Simulation summary

Measurements on unstrained TiSe2 (1T, normal state (1x1x1), P-3m1) find a band gap of 0.07 eV (300 K, earlier equilibrium experiments). We ran vdW-DF-cx on 1T-TiSe2 (-0.5% (0001) biaxial strain) and found that its computed VBM–CBM gap is 0.00 eV.

We ran rev-vdW-DF2 on rhombohedral GeBiSbSe4 [R3m] and found that its lattice parameter along the a axis is 4.061 Å, its lattice parameter c is 39.24 Å, its volumetric mass density is 6.394 g/cc and its average nearest-neighbor distance is 2.812 Å.

When rock-salt ZrN is calculated with RPBE, the electronic DOS in a window of about ±0.2 eV centered on the Fermi energy is 0.345 states/eV per atom and the avg. Fermi velocity v_F is 9.950 10⁵ m/s.

We ran PET-OMAD-S (machine-learned potential) on trigonal NbSiC2 [P3m1] and found that its V/N is 12.2 Å³/atom.

Experimentally, unstrained Si3N4 (P63/m) has a volume of 10.39 Å³/atom (200 K, diffraction). When willemite-II Si3N4 (uniaxial strain ε = -1% along [111]) is calculated with LDA, the V/N is 9.4 Å³/atom.

When wolframite-type MgWO4 [P2/c] (+1.6% biaxial strain in the (100) plane) is calculated with AM05 (remark: doubtful: the differences between the cells may be largely numerical noise or rounding), the electron band mass is 2.28 m_0.

When tetragonal Pb2GaSbO6 [P4/mmm] is calculated with optB88-vdW, the formation energy per atom is -1.59 eV per atom.

When InSe (P63/mmc) is measured, the highest zone-centre phonon is 227 cm⁻¹ (micro-Raman at room temperature). When beta-InSe is calculated with r2SCAN+rVV10 (remark: without LO-TO splitting), the highest-frequency Γ mode without LO–TO splitting is 228 cm^-1.

We ran HSE06@PBE on tetragonal Li2PtF6 [P42/mnm] (+1% (001) biaxial strain) and found that its computed VBM–CBM gap is 4.70 eV.

We ran PBEsol on tetragonal SnSiO4 [I41/amd] and found that its lowest zone-center optical phonon frequency (negative if imaginary) is 128.1 cm^-1, its ⟨ε_∞⟩ is 3.909, its orientationally averaged refractive index in the long-wavelength limit is 1.977 and its optical anisotropy Δn (n_e − n_o) is 0.016.

We ran PBE on tetragonal Li2NaGa2 [I4/mmm] (keeping the Li2SrGa2 lattice) and found that its computed VBM–CBM gap is 0.00 eV.

We ran SevenNet-0 (machine-learned potential) on tetragonal Pb4C3Ge [P-4m2] (-1% (001) biaxial strain) (remark: doubtful: it relaxed to a cell whose proportions differ from the given one's by over 8%) and found that its total energy per atom referenced to zero strain is 0.841 meV atom⁻¹ and its average in-plane stress (σ_xx + σ_yy)/2 (tensile > 0) is -0.601 GPa.

We ran LDA on Cd2SSe [P3m1] (+1.5% uniaxial strain along [0001]) and found that its computed minimum direct band gap is 0.542 eV.

When LiNbO2S [Cc] (+0.75% biaxial strain in the (001) plane) is calculated with HSE06@PBE, the computed minimum direct band gap is 1.969 eV.

We ran MACE-MPA-0 (machine-learned potential) on HfVO4 [P-421m] (+2% biaxial strain in the (001) plane) and found that its V/N is 11.8 Å³/atom.

We ran r2SCAN on Zn3S2Te [I-4m2] (-1.5% biaxial strain in the (001) plane) and found that its V/N is 22.1 Å³/atom.

When rhombohedral GaAlO3 [R3c] is calculated with PBEsol, the ε_s is 12.6.

We ran LDA on monoclinic In3Ga3PSb5 [Cm] (remark: doubtful: it includes the strain energy of another functional's geometry) and found that its formation energy per atom is -0.10 eV per atom.

We ran PET-OMat-S (machine-learned potential) on hexagonal BaSrMg4 [P63mc] and found that its bulk modulus B_0 is 23 GPa.

When monoclinic CuF2 [P21/c] (-4.5% uniaxial strain along [001], other dimensions held) is calculated with MACE-MPA-0 (machine-learned potential) (remark: not the ground state), the total energy per atom referenced to zero strain is 9.891 meV atom⁻¹ and the uniaxial tensile stress (negative in compression) is -5.601 GPa.

When tetragonal NiCu5 [P4/mmm] (uniaxial strain ε = +0.5% along [100]) is calculated with PBEsol, the electronic DOS in a window of about ±0.2 eV centered on the Fermi energy is 0.465 states/eV per atom, the total energy per atom referenced to zero strain is 0.146 meV atom⁻¹ and the uniaxial tensile stress (negative in compression) is 0.798 GPa.

Experiment gives Pb (Fm-3m) a volume of 30.32 Å³/atom (diffraction). We ran PBE on body-centered cubic Pb and found that its V/N is 31.8 Å³/atom.

When rhombohedral B2AsP [R3m] is calculated with r2SCAN, the computed minimum direct band gap is 2.940 eV.

When orthorhombic CsSnClI2 [Pmmm] is calculated with PBEsol, the formation energy per atom is -1.22 eV per atom.